Task: estimate the GGA-PBE result for Ge$_3$Sn (P$\bar{4}$m2).
Answer: formation energy 0.04 eV atom⁻¹

Q: What does MACE-MPA-0 (machine-learned potential) give for ThB2C (R-3m)?
A: The formation energy is -0.57 eV atom⁻¹.

Q: What does GGA-PBEsol give for TiRu$_2$In (P4/mmm)?
A: The formation energy is -0.38 eV atom⁻¹.

Task: estimate the DFT-LDA result for YGa$_2$Al$_3$N$_6$ (Cm) (remark: doubtful: it includes the strain energy of another functional's geometry).
Answer: formation energy -1.29 eV atom⁻¹

Task: estimate the r²SCAN result for a two-dimensional structure of BiGe$_2$SbS$_5$.
Answer: formation energy -0.24 eV atom⁻¹

Q: What does GGA-PBE give for SrHg$_2$CO (P3m1) (remark: doubtful: it includes the strain energy of another functional's geometry)?
A: The formation energy is -0.08 eV atom⁻¹.

Task: estimate the r²SCAN result for GeBi2Sb2Te7 (P3m1) (remark: doubtful: it includes the strain energy of another functional's geometry).
Answer: formation energy -0.15 eV atom⁻¹

Task: estimate the GGA-PBE result for BAl3Sb2As2 (Amm2).
Answer: formation energy -0.03 eV atom⁻¹

Q: What does LAK give for SnWO$_5$ (I4mm) (remark: doubtful: it includes the strain energy of another functional's geometry)?
A: The formation energy is -1.96 eV atom⁻¹.

Q: What does rev-vdW-DF2 give for Ag$_2$ClI (Amm2)?
A: The formation energy is -0.40 eV atom⁻¹.

Task: estimate the rev-vdW-DF2 result for Cr$_2$PBr$_2$I (Pmm2).
Answer: formation energy -0.43 eV atom⁻¹

Q: What does PBE+D3(BJ) give for InSb$_3$Se$_3$Te$_3$ (R3m)?
A: The formation energy is -0.22 eV atom⁻¹.

Task: estimate the PET-OMat-S (machine-learned potential) result for CdHgSeTe (Pmm2).
Answer: formation energy -0.35 eV atom⁻¹

Task: estimate the GGA-PBEsol result for HfSi$_2$N$_4$ (I$\bar{4}$2d) (remark: doubtful: it includes the strain energy of another functional's geometry).
Answer: formation energy -1.22 eV atom⁻¹

Q: What does GGA-PBEsol give for Cs$_2$AuBr$_4$ (I4/mmm)?
A: The formation energy is -1.24 eV atom⁻¹.

Q: What does GGA-PBE give for Mg$_2$Hg$_3$SeTe$_4$ (Imm2)?
A: The formation energy is -0.51 eV atom⁻¹.

Q: What does PBE+D3(BJ) give for InGaSe2 (P-6m2)?
A: The formation energy is -0.50 eV atom⁻¹.

Q: What does MACE-MPA-0 (machine-learned potential) give for CuZnSn$_2$O$_6$ (R3)?
A: The formation energy is -1.44 eV atom⁻¹.

Task: estimate the GGA-PBEsol result for CsCl-type ScAg.
Answer: formation energy -0.30 eV atom⁻¹
In experiments on it, the formation enthalpy is -52.5 kJ/mol.

Task: estimate the MACE-MPA-0 (machine-learned potential) result for Hf3GeO8 (Pmm2).
Answer: formation energy -3.12 eV atom⁻¹

Q: What does PET-OMat-S+D3(BJ) (machine-learned potential) give for In$_2$BN$_3$ (Cmc2$_1$)?
A: The formation energy is -0.27 eV atom⁻¹.

Task: estimate the r2SCAN+rVV10 result for InAlSb$_2$ (P3m1).
Answer: formation energy -0.19 eV atom⁻¹

Q: What does SevenNet-l3i5 (machine-learned potential) give for TiAlP$_2$ (P$\bar{4}$m2)?
A: The formation energy is -0.60 eV atom⁻¹.

Q: What does GGA-PBE give for CoFe (R$\bar{3}$m) (remark: doubtful: it includes the strain energy of another functional's geometry)?
A: The formation energy is 0.10 eV atom⁻¹.

Task: estimate the GGA-PBEsol result for β-Ge3N4 (P63/m) (started as P63/m) (remark: doubtful).
Answer: formation energy -0.14 eV atom⁻¹
In the lab, Ge3N4 (phase not stated) shows a formation enthalpy of -15.1 kcal/mol (298 K).

Task: estimate the SevenNet-0 (machine-learned potential) result for Pb$_2$ZrHfO$_6$ (Pmm2).
Answer: formation energy -2.53 eV atom⁻¹

Q: What does SevenNet-l3i5 (machine-learned potential) give for Ta2Nb3N5 (P-6m2)?
A: The formation energy is -1.14 eV atom⁻¹.

Q: What does revTPSS give for TiNbC$_2$ (P4/mmm)?
A: The formation energy is -0.89 eV atom⁻¹.

Task: estimate the PBE+U result for GdNi$_{10}$Si$_2$ (Immm).
Answer: formation energy -0.38 eV atom⁻¹

Task: estimate the GGA-PBEsol result for TiMoN$_2$ (P$\bar{3}$m1).
Answer: formation energy -1.25 eV atom⁻¹

Task: estimate the GGA-PBEsol result for Hf$_2$Ti$_2$C$_3$N (R3m).
Answer: formation energy -1.29 eV atom⁻¹

Q: What does DFT-LDA give for AlB$_3$N$_2$As$_2$ (P3m1)?
A: The formation energy is -0.24 eV atom⁻¹.